Crystal & Symmetry & System & Method & Remark & Result & experimental value \\
\hline
Ti3VC2N2 & P4/mmm & neutral V vacancy, 32-atom cell & HISS & - & density of states within about 0.4 eV of the Fermi level 0.259 states/eV per atom & - \\
(001)-oriented HfZr2Rh3 surface & Immm, orthorhombic & 14.9 Å thick layer & HSE06 hybrid DFT & doubtful: it includes the strain energy of another functional's geometry & surface energy 1.65 J/m² & - \\
LiAg3Ru2O6 & C2/m, monoclinic & - & HSE12s & - & largest spin moment on one atom 1.422 μB & - \\
BaAgSi & Immm, orthorhombic & neutral silicon antisite on the silver site, supercell of 24 atoms & r2SCAN meta-GGA & - & largest shift of a host atom 0.139 Å & - \\
(11-20)-oriented La2IrAg surface & R-3m, rhombohedral & 6.3 Å thick layer & SevenNet-0 (machine-learned potential) & doubtful: the cells may differ in a second way, such as a distortion that only some of them made, so their differences needn't come from the stated change & surface energy 0.72 J/m² & - \\
V5Se4 & I4/m, tetragonal & zirconium at the vanadium position (12-fold site), 1 of 15 replaced & r2SCAN-L & - & density of states within about 0.4 eV of the Fermi level 0.712 states/eV per atom & - \\
PbSi8C & Cm & - & GFN1-xTB (tight binding) & - & density of states within about 0.4 eV of the Fermi level 0.272 states/eV per atom & - \\
Fe4S2TeSe & P4mm, tetragonal & - & rev-vdW-DF2 & - & volume 17.9 Å³ per atom & - \\
A15 Ta3Sn & - & antimony at the tin position, 1 of 16 replaced & BEEF-vdW & doubtful: it includes the strain energy of another functional's geometry & substitution energy -0.28 eV & - \\
VRh2Ga & P4/mmm & Au substituting for Rh, 1 in 16 & r2SCAN meta-GGA & - & lattice constant a 2.803 Å; lattice constant c 6.924 Å; mean distance from the doped site to its 12 nearest neighbours 2.740 Å; change in volume per atom 0.956 % & - \\
Fr2PoCl4Br2 & I4/mmm & neutral Po vacancy, 36-atom cell & B1WC & doubtful: the cell's symmetry or starting geometry may have kept it from a lower structure & calculated widest gap near the Fermi level 1.589 eV; net spin moment of the cell 2 μB; largest spin moment on one atom 0.309 μB & - \\
VMo6 & R-3m & (0001) surface, 18.8 Å film & HSE06 hybrid DFT & - & work function 3.96 eV & - \\
AuTlS2 & P4/mbm & (100) surface, 11.1 Å film & vdW-DF3-opt2 & - & calculated band gap 0.00 eV & - \\
(001)-oriented Co2PdNi6 surface & C2/m, monoclinic & 14.2 Å thick layer & DFT-LDA & doubtful: it includes the strain energy of another functional's geometry & surface energy 3.57 J/m² & - \\
(110)-oriented AgAuSn surface & F-43m, cubic & 6.8 Å thick layer & r2SCAN+SOC & - & density of states within about 0.2 eV of the Fermi level 0.440 states/eV per atom & - \\
(100)-oriented ScTiTaO6 surface & P4_2nm, tetragonal & 9.4 Å thick layer & GAM & doubtful: it includes the strain energy of another functional's geometry & surface energy 0.70 J/m² & - \\
Ta4V2C3 & P3m1 & neutral O interstitial, 36-atom cell, from the pure elements & WC & doubtful: it includes the strain energy of another functional's geometry & formation energy -2.71 eV & - \\
FeSi & Pm-3m & Cu substituting for Si, 1 in 16 & r2SCAN meta-GGA & - & substitution energy 0.99 eV & - \\
TiNiCu2 & - & (001) surface slab, ~10 Å thick ({001} of the parent tetragonal lattice), outermost Cu replaced by Ag & HSE06 hybrid DFT & - & calculated band gap 0.00 eV & - \\
Nb2Mn3Ge & P6_3/mmc, hexagonal & bismuth at the germanium position, 16.7% Bi substitution & HSE06 hybrid DFT & doubtful: the cell isn't fully relaxed & density of states within about 0.4 eV of the Fermi level 0.562 states/eV per atom; spin polarisation near the Fermi level 14.72 %; net spin moment of the cell 60.76 μB; largest spin moment on one atom 3.967 μB & - \\
NaFeAlH6 & P312, trigonal & - & r2SCAN meta-GGA & - & lattice constant a 4.269 Å; lattice constant c 5.062 Å & - \\
LaSe2 & C2/m, monoclinic & - & DFT (PBEsol) & - & calculated widest gap near the Fermi level 0.795 eV; calculated gap between filled and empty levels 0.795 eV & LaSe2 (P21/c): band gap 1.06 eV (film, optical transmission) \\
NbMoSn2S8 & Pmm2 & - & DFT-LDA & - & density of states within about 0.4 eV of the Fermi level 0.490 states/eV per atom & - \\
Hf2Ta2NbC5 & I4/mmm, tetragonal & neutral tantalum monovacancy, supercell of 50 atoms & r2SCAN meta-GGA & - & density of states within about 0.4 eV of the Fermi level 0.227 states/eV per atom & - \\
Lu4Ru7Ge6 & Im-3m, cubic & neutral lutetium monovacancy, supercell of 34 atoms & HSE06 hybrid DFT & - & density of states within about 0.4 eV of the Fermi level 0.481 states/eV per atom & - \\
Zr2Ni2Ag & P4/mbm, tetragonal & cobalt at the nickel position, 1 of 12 replaced & r2SCAN meta-GGA & - & density of states within about 0.4 eV of the Fermi level 0.720 states/eV per atom & - \\
Y3MgZnGa & Cm, monoclinic & - & HSE06 hybrid DFT & - & density of states within about 0.4 eV of the Fermi level 0.532 states/eV per atom; energy of mixing from Y3Zn2Ga and Y3Mg2Ga in the P-3m1 structure -10.62 meV/atom & - \\
Al5P4Sb & I-4 & (100) surface, 17.7 Å film & SCAN+rVV10 & - & electron affinity 4.36 eV & - \\
(001)-oriented CoSn4 surface & I4_1/acd, tetragonal & 5.8 Å thick layer & HSE06 hybrid DFT & - & calculated band gap 0.00 eV & - \\
(100)-oriented TiSiO4 surface & P-42_1m, tetragonal & 4.4 Å thick layer & DFT (PBEsol) & - & ionization energy 8.03 eV & - \\
In3Ga5Sb8 & P-4m2, tetragonal & neutral indium monovacancy (site 2 of 2), relative to the pure elements, supercell of 32 atoms & r2SCAN+D3(BJ)-ATM & doubtful & formation energy 1.98 eV & - \\
TiSi3O8 & Pmmm & neutral O vacancy (site 4 of 4), 36-atom cell, from the pure elements & MACE-MPA-0 (machine-learned potential) & - & formation energy 4.87 eV & - \\